Calculated properties

HfZrSnS6 in R3 by HSE06+D3(BJ) => heat of formation -1.39 eV per atom
Ta4Nb4NiPd3 in I4mm by PBEsol => density of states within about 0.4 eV of the Fermi energy 0.779 states/eV per atom
YPtSb in F-43m by PBEsol => average volume per atom 23.1 Å³ per atom; vs expt.: volume = 23.05 Å³/atom (diffraction)
GaAl2P3 in Immm, in the unit cell of GaAl2As3 by PET-OMAD-S (machine-learned potential) => softest optical mode frequency at q = 0 (negative if unstable) -29.55 cm^-1
CsIn2ClBr2 in I4/mmm by evGW@r2SCAN => calculated bandgap 3.76 eV
La3Y2Si2O12 in C2/m by r²SCAN => density of states within about 0.4 eV of the Fermi energy 0.544 states/eV per atom, largest normal-mode wavenumber at the simulation cell's Brillouin-zone center 705.0 cm^-1
Sc2TiO5 in Cmc2_1 by r²SCAN => average volume per atom 12.5 Å³ per atom
SrPb3S4 in R-3m by WC => calculated bandgap 0.84 eV
ordered Cs0.5K0.5MgSb in P4mm by LDA => conduction-band effective mass 0.28 m_0
ZrNbAs in I4/mmm, (001) plane strained biaxially by +1.6% by optB88-vdW => average volume per atom 19.1 Å³ per atom
Cu2CdSnS2Te2 in C2 by r²SCAN (remark: doubtful: the gap is so narrow that the bands may be inverted) => conduction-band effective mass 0.06 m_0
B1 BaO by HSE06 => calculated direct band gap 3.355 eV; vs expt.: smallest direct gap = 3.98 eV (NaCl type, single crystal, 2 K, direct gap at X point)
In2Ga2N3Sb in R3m, under an applied pressure of 4 GPa by HSE12 => average volume per atom 16.6 Å³ per atom
TaRh2Zn in I4/mmm by HSE06 => elastic stiffness constant C13 205.9 GPa, elastic stiffness constant C33 336.5 GPa, elastic stiffness constant C44 125.0 GPa, polycrystalline Poisson's ratio ν (Hill average) 0.320, longitudinal wave speed c_L in a polycrystal 5.347 km s⁻¹, speed of sound (shear waves, polycrystal) 2.752 km s⁻¹
ordered HgS0.2Te0.8 in Imm2 by r²SCAN (remark: without LO-TO splitting) => highest-frequency Γ mode without LO–TO splitting 234 cm^-1
ScAg2Ga2 in I4/mmm by r²SCAN => softest optical mode frequency at q = 0 (negative if unstable) 81.51 cm^-1